Formula & Space group & Case & Method & Result & experiment \\
\hline
CoMn2S3 & Pmmn, no. 59 & - & r2SCAN+rVV10 & magnetic moment 0.00 μB per atom & - \\
V2SiO4 & Fd-3m, no. 227 & double counting: following, bands: pbesol, kelvin: 600 & PBEsol+DMFT at 600 K & proportion of the DMFT states at the poorer bandgap edge belonging to one kind of magnetic ion 93 % & - \\
CsCl-type CaPd & Pm-3m, no. 221 & - & r2SCAN meta-GGA & crystal density 5.65 g/cm3; cohesive energy per atom 3.75 eV atom⁻¹; DOS at the Fermi level 0.325 per eV per atom & - \\
Bi6IrO12 & P-1 & - & r2SCAN meta-GGA & shear elastic modulus 28 GPa; E-modulus 68 GPa & - \\
TiMo2Si & P4_2/mmc, no. 131 & (112) face & r2SCAN meta-GGA & electron work function 3.94 eV & - \\
Zr2AuIn2 & Fdd2, no. 43 & - & r2SCAN meta-GGA & magnetic moment 0.00 μB per atom & - \\
ZrAsF & P4/nmm & - & r2SCAN+rVV10 & E_f -2.29 eV atom⁻¹ & - \\
RbPbCl3 & Cmcm & - & r2SCAN+rVV10 & calculated bandgap 3.62 eV & - \\
Mn4Ge & I4/m & double counting: fixed, kelvin: 600 & r2SCAN+DMFT at 600 K with a fixed double counting, paramagnetic & calculated paramagnetic-phase band gap from dynamical mean-field theory 0.0 eV; maximum instantaneous local moment along a single axis (DMFT) 3.25 Bohr magnetons & - \\
Nb4ZnSi7 & C2, no. 5 & - & r2SCAN meta-GGA & E_f -0.46 eV atom⁻¹ & - \\
calcium magnesium oxide (CaMgO2) & Pmn2_1, no. 31 & - & r2SCAN meta-GGA & crystal density 3.15 g/cm3; formation energy with respect to competing phases 70 meV per atom; cohesive energy per atom 5.39 eV atom⁻¹ & - \\
Ni7Fe2Si3O16 & R3m, no. 160 & - & HSE06 hybrid DFT & calculated smallest direct gap 3.03 eV & - \\
LiAl(SO3)2·10H2O & P1, no. 1 & - & r2SCAN+rVV10 & atomic volume 7.8 Å³ per atom & - \\
Ca2PbSnTeSe3 & Cm & - & r2SCAN+rVV10 & atomic volume 28.9 Å³ per atom & - \\
Pd2Te & Pnma, no. 62 & (010) face & r2SCAN meta-GGA & γ_surf 0.34 J/m² & - \\
gallium oxide (Ga2O3) & Pbcn, no. 60 & - & r2SCAN meta-GGA & atomic volume 9.4 Å³ per atom & Ga2O3 (C2/m): volume 10.44 Å³/atom (273 K, diffraction) \\